Crystal & Symmetry & Case & Method & Remark & Result & experiment \\
\hline
Cs$_{2}$AgRhH$_{6}$ & P$\bar{3}$m1, #164 & - & r²SCAN & - & enthalpy of formation -0.31 eV atom⁻¹ & - \\
PbC$_{2}$O$_{4}$ & C2/c, #15 & - & r2SCAN+rVV10 & - & lowest zone-centre optic mode frequency (negative when imaginary) 68.51 cm⁻¹ & - \\
BaPtSnGe2 & I4mm & - & AM05 & - & enthalpy of formation -0.67 eV atom⁻¹ & - \\
La$_{2}$ScSnN & P4/mmm, #123 & lattice parameters set to La$_{2}$YSnN values & r²SCAN & - & average nearest-neighbor distance ⟨d$_{NN}$⟩ 2.693 Å; mean distance d$_{avg}$ of the 2 nearest atoms from the Sc site 2.416 Å & - \\
SiSn & Pmma & - & r²SCAN & - & unit cell dimension a 4.185 Å; b 4.259 Å; lattice parameter c 6.048 Å; density ρ 4.522 g/cc; average nearest-neighbor distance ⟨d$_{NN}$⟩ 2.521 Å; shortest Si–neighbor distance in the first coordination shell 2.441 Å & - \\
CsMg$_{2}$Hg$_{2}$As$_{3}$ & Pmmm, #47 & - & PET-OMAD-S+D3(BJ) (machine-learned potential) & - & polycrystalline shear modulus in the Voigt-Reuss-Hill approximation 21.91 GPa; Young's modulus E in the Hill approximation 54.96 GPa; Poisson's ratio (Hill) 0.254; longitudinal wave speed c$_{L}$ in a polycrystal 3.117 km/s; speed of sound (shear waves, polycrystal) 1.789 km/s; Debye temperature from elastic constants 203.8 K & - \\
SrScF5 & P-1 & - & PBEsol & - & lowest zone-centre optic mode frequency (negative when imaginary) -137.9 cm⁻¹; average electronic part of the relative permittivity 2.357; zero-frequency electronic refractive index (directional average) 1.535 & - \\
rock-salt NbC & Fm-3m & +1.8% shear strain between [110] and [001] & r²SCAN & - & average nearest-neighbor distance ⟨d$_{NN}$⟩ 2.241 Å; shortest C–neighbor distance in the first coordination shell 2.241 Å; longest C bond length in the first coordination shell 2.241 Å & - \\
Ti$_{2}$ZnGe & I4/mmm, #139 & - & r²SCAN & - & enthalpy of formation -0.45 eV atom⁻¹ & - \\
In4GeSb2Se & I-42m & - & LDA & - & V/N 30.6 Å³ per atom & - \\
HfZr$_{2}$Au$_{3}$Ag$_{3}$Zn$_{3}$ & Imm2, #44 & - & r²SCAN & - & enthalpy of formation -0.30 eV atom⁻¹ & - \\
Sn$_{4}$GeSe$_{5}$ & I4, #79 & - & TASK & - & effective mass of electrons 0.15 mₑ & - \\
ScAl$_{2}$Si$_{2}$ & P$\bar{3}$m1, #164 & - & PET-MAD-S 1.6 (machine-learned potential) & - & bulk modulus B 84 GPa & - \\
Pt$_{2}$B & P4/mmm, #123 & - & LDA & - & V/N 12.6 Å³ per atom & - \\
Pd$_{5}$Pt & Cmmm, #65 & - & SevenNet-0 (machine-learned potential) & - & V/N 15.5 Å³ per atom & - \\
NaAg$_{4}$Br$_{5}$ & I4/mmm, #139 & (001) plane strained biaxially by +0.8% & HSE06 & - & lowest zone-centre optic mode frequency (negative when imaginary) 21.31 cm⁻¹ & - \\
Y$_{3}$PtNi$_{2}$ & P4/mmm, #123 & - & HSE03 & - & computed band gap 0.00 eV & - \\
Zn3CoN & P4/mmm & +2% uniaxial strain along [001] & PBEsol & - & computed band gap 0.00 eV & - \\
Zn5Cu3 & P4/mmm & - & PET-OMAD-S (machine-learned potential) & doubtful: it relaxed to a cell whose proportions differ from the given one's by over 8% & V/N 12.7 Å³ per atom & - \\
MgCd$_{2}$STe$_{2}$ & I$\bar{4}$m2, #119 & - & LDA & - & elastic constant C$_{13}$ 43.43 GPa; elastic constant C$_{33}$ 60.45 GPa; elastic constant C$_{44}$ 18.71 GPa; Poisson's ratio (Hill) 0.367; longitudinal wave speed c$_{L}$ in a polycrystal 3.688 km/s; speed of sound (shear waves, polycrystal) 1.691 km/s & - \\
Ta2MoCO2 & Pm & on the lattice of Ta2MoCN2 & HSE06 & - & density of states N(E) averaged over approximately E$_{F}$ ± 0.2 eV 0.453 states/eV per atom & - \\
CsKS & P4/nmm, #129 & - & MVS & - & effective mass of electrons 0.34 mₑ & - \\
Na2SiGeH6 & Pm & - & mBJ & - & direction-averaged hole mass m$_{h}$ (harmonic mean) 0.853 mₑ & - \\
Mo$_{2}$N & R$\bar{3}$m, #166 & - & LDA & - & V/N 11.5 Å³ per atom & Mo2N (I41/amd): volume = 11.76 Å³/atom (diffraction) \\